orthorhombic Ti5MoFe6 in Immm, #71
functional: GGA-PBEsol
mean atomic volume: 12.5 Å^3/atom

tetragonal strontium lanthanum gallate in I4mm, #107
functional: MACE-MPA-0 (machine-learned potential)
mean atomic volume: 13.6 Å^3/atom

hexagonal BaHgP in P6_3/mmc, #194
functional: GGA-PBEsol
mean atomic volume: 27.1 Å^3/atom

SnHg5S3TeSe2 in Cm
functional: r2SCAN meta-GGA
mean atomic volume: 25.4 Å^3/atom

rhombohedral Ge2Bi2S2Te3 in R3m, #160, (0001) biaxial strain, ε = -0.8%
functional: rev-vdW-DF2
mean atomic volume: 28.4 Å^3/atom

orthorhombic barium cuprate in Cmmm, #65
functional: WC
mean atomic volume: 15.0 Å^3/atom

tetragonal zirconium silicon selenide in P4/nmm, #129
functional: GGA-PBEsol
mean atomic volume: 18.0 Å^3/atom
observed: volume = 18.30 Å³/atom (diffraction)

tetragonal Ca2MgZnN in P4/mmm, #123
functional: GGA-PBEsol
mean atomic volume: 20.0 Å^3/atom